Computed values

With DFT (PBEsol), we obtain for NbTiCN (space group P3m1, #156) a C13 of 108.2 GPa, a C33 of 733.6 GPa, a C44 of 52.36 GPa, an intraband plasma frequency ω_p (isotropic average) of 3.771 eV, a Drude ħω_p (ab-plane component) of 4.082 eV and a ħω_p,c of 3.052 eV.
Calculations on AlNbCO (space group P3m1, #156) with DFT (PBEsol) yield a C13 of 88.49 GPa, a C33 of 213.8 GPa, a C44 of 40.28 GPa, an intraband plasma frequency ω_p (isotropic average) of 2.567 eV, a Drude ħω_p (ab-plane component) of 2.514 eV and a ħω_p,c of 2.671 eV.
Calculations on chalcopyrite LiGaSe₂ with DFT-LDA yield a C13 of 38.17 GPa, a C33 of 58.68 GPa, a C44 of 27.17 GPa, a Hill-averaged Poisson ratio of 0.319, a v_L (polycrystal) of 3.905 km/s and a polycrystalline transverse sound velocity of 2.014 km/s.
Calculations on intermetallic NbIrCo₂ (space group P4/mmm, #123) with DFT (PBEsol) yield a C13 of 198.3 GPa, a C33 of 432.0 GPa, a C44 of 200.8 GPa, a Hill-averaged Poisson ratio of 0.266, a v_L (polycrystal) of 6.163 km/s and a polycrystalline transverse sound velocity of 3.482 km/s.
Calculations on ScAlN₂ (scandium aluminum nitride) (space group P3m1, #156) ((0001) plane strained biaxially by -4.5%) with DFT (PBEsol) yield a C13 of 137.2 GPa, a C33 of 306.2 GPa, a C44 of 31.63 GPa, a total energy per atom referenced to zero strain of 39.08 meV atom⁻¹, a mean in-plane stress σ_∥ (positive = tensile) of -12.40 GPa and a Hill-averaged Poisson ratio of 0.369.
With r2SCAN meta-GGA, we obtain for Mo2SiP (space group P-6m2) a C13 of 173.4 GPa, a C33 of 443.2 GPa, a C44 of 184.1 GPa, an intraband plasma frequency ω_p (isotropic average) of 4.439 eV, a Drude ħω_p (ab-plane component) of 4.486 eV and a ħω_p,c of 4.343 eV.
With r2SCAN meta-GGA, we obtain for TaVN (space group P3m1) a C13 of 185.3 GPa, a C33 of 450.8 GPa, a C44 of 107.2 GPa, an intraband plasma frequency ω_p (isotropic average) of 5.253 eV, a Drude ħω_p (ab-plane component) of 5.055 eV and a ħω_p,c of 5.628 eV.
With DFT (PBEsol), we obtain for ZrVSi₂ (zirconium vanadium silicide) (space group P4/mmm, #123) a C13 of 35.22 GPa, a C33 of 311.2 GPa, a C44 of 16.86 GPa, an intraband plasma frequency ω_p (isotropic average) of 3.472 eV, a Drude ħω_p (ab-plane component) of 3.397 eV and a ħω_p,c of 3.617 eV.
With r2SCAN meta-GGA, we obtain for intermetallic AgAuSn₂ (space group P3̄m1, #164) a C13 of 47.41 GPa, a C33 of 123.7 GPa, a C44 of 25.72 GPa, an intraband plasma frequency ω_p (isotropic average) of 7.129 eV, a Drude ħω_p (ab-plane component) of 7.609 eV and a ħω_p,c of 6.055 eV.
With DFT (PBEsol), we obtain for body-centered tetragonal In (at a pressure of 2 GPa) a C13 of 51.77 GPa, a C33 of 59.74 GPa, a C44 of 9.74 GPa, a Hill-averaged Poisson ratio of 0.428, a v_L (polycrystal) of 2.912 km/s and a polycrystalline transverse sound velocity of 1.035 km/s. Experiment gives In (I4/mmm) at ambient pressure a C33 of 44.4 GPa (single crystal, 293 K), a C44 of 6.51 GPa (single crystal, 300 K), a longitudinal speed of sound of 2.56 km/s (polycrystal, 293 K) and a transverse speed of sound of 0.74 km/s (293 K). Experiment gives In (bct, I4/mmm) at ambient pressure a C13 of 41.1 GPa (single crystal, 300 K). Experiment gives In (tetragonal, I4/mmm) at ambient pressure a Poisson's ratio of 0.4498.
Calculations on PbTiO₃ (lead titanium oxide) (space group P4mm, #99) (at a pressure of 8 GPa) with DFT (PBEsol) yield a C13 of 125.9 GPa, a C33 of 208.9 GPa, a C44 of 67.70 GPa, a Hill-averaged Poisson ratio of 0.307, a v_L (polycrystal) of 5.790 km/s and a polycrystalline transverse sound velocity of 3.056 km/s. When PbTiO3 (P4mm) at ambient pressure is measured, the C33 is 105 GPa (single crystal, Brillouin scattering) and the C44 is 65.1 GPa (Brillouin scattering). When PbTiO3 (perovskite, P4mm) at ambient pressure is measured, the Poisson's ratio is 0.2 (ceramic, approximate). When PbTiO3 (tetragonal, P4mm) at ambient pressure is measured, the C13 is 70 GPa.
With DFT (PBEsol), we obtain for GaBPSb (space group P3m1, #156) a C13 of 27.06 GPa, a C33 of 236.8 GPa, a C44 of 47.70 GPa, a Hill-averaged Poisson ratio of 0.213, an estimated Vickers hardness (empirical correlation) of 9.892 GPa and a v_L (polycrystal) of 5.925 km/s.
Calculations on TiTaN₂ (titanium tantalum nitride) (space group P3̄m1, #164) with DFT (PBEsol) yield a C13 of 181.6 GPa, a C33 of 709.1 GPa, a C44 of 216.4 GPa, an intraband plasma frequency ω_p (isotropic average) of 4.982 eV, a Drude ħω_p (ab-plane component) of 5.426 eV and a ħω_p,c of 3.949 eV.
Calculations on 2H-AlN with DFT (PBEsol) yield a C13 of 107.2 GPa, a C33 of 357.4 GPa, a C44 of 110.8 GPa, a Hill-averaged Poisson ratio of 0.253, an estimated Vickers hardness (empirical correlation) of 18.02 GPa and a v_L (polycrystal) of 10.54 km/s. In the lab, it shows a C13 of 101 GPa (wurtzite), a C33 of 395 GPa (hexagonal, single crystal, 298 K), a C44 of 118 GPa, a Poisson's ratio of 0.25 (hexagonal, ceramic), a Vickers hardness of 1230 kgf/mm², or 12.06 GPa (wurtzite) and a longitudinal speed of sound of 10.7 km/s (ceramic, density 3.23 g/cm3).
Calculations on CaMg₂P₂ (calcium magnesium phosphide) (space group P3̄m1, #164) with DFT (PBEsol) yield a C13 of 30.51 GPa, a C33 of 99.12 GPa, a C44 of 48.78 GPa, a Hill-averaged Poisson ratio of 0.209, a v_L (polycrystal) of 7.072 km/s and a polycrystalline transverse sound velocity of 4.289 km/s.
With DFT (PBEsol), we obtain for MgCaO₂ (magnesium calcium oxide) (space group R3̄m, #166) a C13 of 68.02 GPa, a C33 of 274.8 GPa, a C44 of 89.77 GPa, a Hill-averaged Poisson ratio of 0.231, a v_L (polycrystal) of 8.420 km/s and a polycrystalline transverse sound velocity of 4.978 km/s.